Computed values

tetragonal Al3Co2Ru (P4/mmm, #123) by LAK -> average DOS within approximately ±0.2 eV of the Fermi level 0.307 states/eV per atom
Lu4SnC2Bi (P-6m2) by WC -> average DOS within approximately ±0.2 eV of the Fermi level 0.350 states/eV per atom
hexagonal Ru2Si (P-62m, #189), cell parameters taken from Pd2Si by PBEsol -> average DOS within approximately ±0.2 eV of the Fermi level 1.254 states/eV per atom, spin polarization near the Fermi level -13.35 %, largest atomic spin magnetic moment 0.255 μ_B
trigonal Al4CuRh (P3m1, #156) by r2SCAN+D3(BJ) -> average DOS within approximately ±0.2 eV of the Fermi level 0.375 states/eV per atom, directionally averaged bare plasma frequency 6.795 eV, Drude plasma frequency for light polarized in the basal plane 6.746 eV, bare c-axis plasma frequency ω_p,c 6.893 eV, direction-averaged ρλ 9.778 10⁻¹⁶ Ω m², ρλ perpendicular to the c-axis 9.848 10⁻¹⁶ Ω m²
HgSbP (P3m1) by PBEsol -> average DOS within approximately ±0.2 eV of the Fermi level 0.293 states/eV per atom, Fermi velocity averaged over the Fermi surface 9.548 10⁵ m/s, arithmetic mean of the Voigt and Reuss shear moduli 18.27 GPa, Young's modulus (Voigt–Reuss–Hill average) 48.51 GPa, single-crystal elastic constant C11 89.86 GPa, single-crystal elastic constant C12 24.73 GPa
body-centered cubic sodium, -0.75% isotropic strain within the (111) plane by r2SCAN -> average DOS within approximately ±0.2 eV of the Fermi level 0.441 states/eV per atom, Fermi velocity averaged over the Fermi surface 11.22 10⁵ m/s, directionally averaged bare plasma frequency 6.136 eV, Drude plasma frequency for light polarized in the basal plane 6.137 eV, bare c-axis plasma frequency ω_p,c 6.136 eV, direction-averaged ρλ 14.21 10⁻¹⁶ Ω m²; vs experiment: unstrained Na (Im-3m): plasma energy 5.7 eV (Drude fit to optical data), plasma energy 5.91 eV (from optical plasma edge, core polarisation neglected); unstrained Na (bcc, Im-3m): plasma energy 5.71 eV (optical)
orthorhombic IrMnMoNi (Pmmm, #47) by LDA -> average DOS within approximately ±0.2 eV of the Fermi level 0.826 states/eV per atom, Fermi velocity averaged over the Fermi surface 3.015 10⁵ m/s, spin polarization near the Fermi level 12.64 %, largest atomic spin magnetic moment 1.870 μ_B
trigonal Pt2S3Se3Zr (P3m1, #156) by optB86b-vdW -> average DOS within approximately ±0.2 eV of the Fermi level 0.083 states/eV per atom
orthorhombic Mo4TaTi3 (Pmmm, #47) by WC -> average DOS within approximately ±0.2 eV of the Fermi level 1.500 states/eV per atom
tetragonal CaCu2Sr3 (P4/mmm, #123) by BEEF-vdW -> average DOS within approximately ±0.2 eV of the Fermi level 1.007 states/eV per atom
cubic CuZn2Zr (F-43m, #216), cell parameters taken from ZrAuZn2 by PBEsol -> average DOS within approximately ±0.2 eV of the Fermi level 0.386 states/eV per atom, Fermi velocity averaged over the Fermi surface 6.123 10⁵ m/s, directionally averaged bare plasma frequency 4.957 eV, direction-averaged ρλ 12.81 10⁻¹⁶ Ω m²
Pd5CdSe (P4/mmm) by r2SCAN -> average DOS within approximately ±0.2 eV of the Fermi level 0.299 states/eV per atom